Computed values

Calculations on a sheet of In2SbI [P63mc] (1 layer) with HSE06@PBE (remark: doubtful) yield an ionization energy of 4.98 eV. With rev-vdW-DF2, we obtain for a (110) film of PbSe (about 13 Å thick, with Sn for the outermost Pb) an average nearest-neighbor distance of 2.881 angstrom, a vertical height h between the lowest and highest atoms of 10.69 angstrom and a shortest interatomic distance between a substituted site and the remainder of the film of 2.834 angstrom. Calculations on the C$_{3}$Ta$_{2}$V(010) surface [No. 71] (d$_{slab}$ = 8.7 Å) with GGA-PBE yield a WF of 3.89 eV. Calculations on a Bi-for-Te substitution (site 3 of 3) in Mo$_{4}$S$_{3}$Se$_{2}$Te$_{3}$ [No. 8] (1 of 6 replaced) with PBE+D3(BJ) yield a cell parameter a of 26.67 angstrom, a cell length b of 3.275 angstrom, a unit-cell edge length c of 5.682 angstrom, an average distance from the impurity site to the 3 nearest atoms of 2.882 angstrom and a volume change per atom of -0.216 %. Calculations on Hf$_{2}$N$_{6}$NbZr$_{3}$ [No. 156] with GGA-PBE yield a D(E) averaged from about 0.4 eV below to about 0.4 eV above E$_{F}$ of 0.285 states/eV per atom. With rVV10, we obtain for Sn3GeO4 [I4mm] an enthalpy of formation of -1.38 eV/atom. With LDA, we obtain for a sheet of YMoSe3 [P3m1] (1 layer) a magnetization M of 0.20 μB per atom. Calculations on the (100) surface of ZrTiCoSi2 [I-4m2] (3.8 Å film) with GGA-PBEsol yield a surface energy σ of 1.90 J/m2. Measurements on SSeSn (alloy, P-3m1) find a band gap of 1.59 eV (nanostructure, diffuse reflectance). Calculations on a 2D slab of SSeSn [No. 12] (3 monolayers) with PBEsol+D3 yield a calculated energy band gap of 0.94 eV. With GGA-PBE, we obtain for Co$_{2}$Pd$_{4}$Si$_{3}$ [No. 38] a D(E) averaged from about 0.2 eV below to about 0.2 eV above E$_{F}$ of 0.583 states/eV per atom, a near-E$_{F}$ spin polarization of -22.67 % and a maximum local spin moment of 0.410 Bohr magnetons. With PBEsol+D3(BJ), we obtain for the orthorhombic barium hydride(001) surface (d$_{slab}$ = 7.8 Å) (remark: doubtful: it includes the strain energy of another functional's geometry) a surface energy σ of 0.72 J/m2. With WC, we obtain for Li4SrN2 [I41/amd] (remark: without LO-TO splitting) a maximum zone-center phonon frequency (no LO-TO splitting) of 748 cm^-1.